{"formula": "AlB2-type TaB2", "sg": "P6/mmm", "xc": "SCAN", "mean atomic volume [Å3/atom]": 9.0, "expt.": "volume = 8.90 Å³/atom (diffraction)"}
{"formula": "carbon tetrafluoride (CF4)", "sg": "#15", "xc": "LDA", "remark": "doubtful", "hole effective mass (harmonic mean over directions) [mₑ]": 6.914}
{"formula": "Nb3V3Fe2", "sg": "#69", "case": "Fmmm ordered phase, 75% dissimilar pairs", "xc": "r2SCAN", "N(E) within ~0.2 eV of EF [states/eV per atom]": 0.602}
{"formula": "germanium (Ge)", "sg": "#223", "xc": "r2SCAN", "ρ [g cm⁻³]": 6.272, "average nearest-neighbor distance [Å]": 2.758, "lattice parameter a [Å]": 5.358, "mean distance between the Ge site and its first-shell neighbors [Å]": 3.087, "expt.": "Ge (Fd-3m): density = 5.36 g/cm³ (298 K)"}